Within PBEsol, NbRu₃Ta₂ (space group P4/mmm, no. 123) is found to have an average volume per atom of 16 Å³/atom.
RhRu₃ (space group Pmmn, no. 59) was studied in SevenNet-l3i5 (machine-learned potential), where its average volume per atom equals 14 Å³/atom.
As measured, BiNa3O4 (P2/c) has a volume of 13.08 Å³/atom (diffraction). Within MACE-MPA-0 (machine-learned potential), BiNa₃O₄ (space group P2/c, no. 13) is found to have an average volume per atom of 14 Å³/atom.
Within r2SCAN, AlRu₃Sc₄ (space group Im3̄m, no. 229) is found to have an average volume per atom of 17 Å³/atom.
GeN₈Si₃Zr₂ (space group R3̄m, no. 166) was studied in revPBE, where its average volume per atom equals 11 Å³/atom.
Al₄As₃P (space group P4̄3m, no. 215) was studied in GFN1-xTB (tight binding), where its average volume per atom equals 22 Å³/atom.
Within SCAN, vacancy-ordered double perovskite Rb2TeBr6 (space group Fm-3m) is found to have an average volume per atom of 35 Å³/atom.
Br₂NiO₂Ti (space group Pmm2, no. 25) was studied in LDA+U, where its average volume per atom equals 17 Å³/atom.
Experiment gives P2W (Cmc21) a volume of 14.64 Å³/atom (diffraction). P₂W (space group Cmc2₁, no. 36) was studied in SevenNet-0 (machine-learned potential), where its average volume per atom equals 15 Å³/atom.
As measured, MoP (P-6m2) has a volume of 14.35 Å³/atom (diffraction). Within PBEsol, hexagonal MoP is found to have an average volume per atom of 14 Å³/atom.
Within PBE, CaMgHfGe2 (space group Cmmm) is found to have an average volume per atom of 21 Å³/atom.
Co₄GeHfSi₃Zr (space group Amm2, no. 38) was studied in MACE-MPA-0 (machine-learned potential), where its average volume per atom equals 14 Å³/atom.